Computed values

- Tl2SnCl6 [Fm-3m]: PET-MAD-S 1.6 (machine-learned potential) volume per atom 28 A^3/atom; vs observed: volume 27.53 Å³/atom (diffraction)
- A15 GeMo3: SCAN volume per atom 15 A^3/atom
- Cu5Ge2 [R-3m]: MACE-MPA-0 (machine-learned potential) volume per atom 14 A^3/atom
- indium metal [Im-3m, no. 229]: PBEsol volume per atom 26 A^3/atom; vs observed: In (I4/mmm): volume 26.02 Å³/atom (diffraction)
- orthorhombic nickel monogermanide [Pnma, no. 62], uniaxial [100] strain of -0.75%: PBEsol volume per atom 13 A^3/atom; vs observed: unstrained NiGe (Pnma): volume 13.40 Å³/atom (diffraction)
- rhombohedral LaGaO3 [R-3c], -1.5% biaxial strain in the (0001) plane: PBEsol volume per atom 11 A^3/atom; vs observed: unstrained LaGaO3 (R-3c): volume 11.91 Å³/atom (diffraction)
- Ir6Li6Zn2SnGe [Fmm2]: PBE volume per atom 14 A^3/atom
- CaF2-type nickel disilicide, biaxially strained by -0.8% in the (110) plane: PBEsol volume per atom 13 A^3/atom; vs observed: unstrained NiSi2 (Fm-3m): volume 13.17 Å³/atom (diffraction)
- C3Ge2Si4Sn [P3m1, no. 156]: GFN1-xTB (tight binding) volume per atom 15 A^3/atom
- Hf3ZrN4 [Cmmm], -1.5% biaxial strain in the (001) plane: PBEsol volume per atom 11 A^3/atom
- Hg3ZnSeTe3 [R3m]: PBE volume per atom 33 A^3/atom
- ErS2 [P4/nmm]: PBEsol volume per atom 19 A^3/atom
- Cs [Fm-3m]: PBE volume per atom 118 A^3/atom; vs observed: Cs (Im-3m): volume 111.66 Å³/atom (78 K, diffraction)
- Ru2PtIrSi4 [Pm]: MACE-MPA-0 (machine-learned potential) volume per atom 14 A^3/atom
- As7Ga6In [R3m, no. 160], under 6 GPa pressure: PBEsol volume per atom 22 A^3/atom
- NaS4ScY2 [C2/m, no. 12], uniaxial [010] strain of -1.5%: PBE volume per atom 20 A^3/atom
- GeNi2Si [P21, no. 4], biaxially strained by -0.8% in the (001) plane: PBEsol volume per atom 12 A^3/atom
- BiI4Tl [Cmmm, no. 65]: revPBE+D3(BJ) volume per atom 47 A^3/atom
- Cl5F3Sr4 [P-43m, no. 215]: PBEsol volume per atom 24 A^3/atom
- MgO6Zn5 [R3, no. 146], biaxially strained by -1.5% in the (10-10) plane: rigid-ion Morse (force field) volume per atom 12 A^3/atom
- AgF2HLi2 [P-3m1, no. 164], biaxially strained by +1.5% in the (0001) plane: PBEsol volume per atom 10 A^3/atom
- tetragonal As2BaNi2: MACE-MPA-0 (machine-learned potential) volume per atom 20 A^3/atom
- GeO4Si [C2/m, no. 12], under 6 GPa pressure: MACE-MPA-0 (machine-learned potential) volume per atom 9 A^3/atom
- Ta4AlC3 [P63/mmc], +2.4% biaxial strain in the (0001) plane: CHGNet 0.3.0 (machine-learned potential) volume per atom 13 A^3/atom; vs observed: unstrained Ta4AlC3 (P63/mmc): volume 12.64 Å³/atom (293 K, diffraction)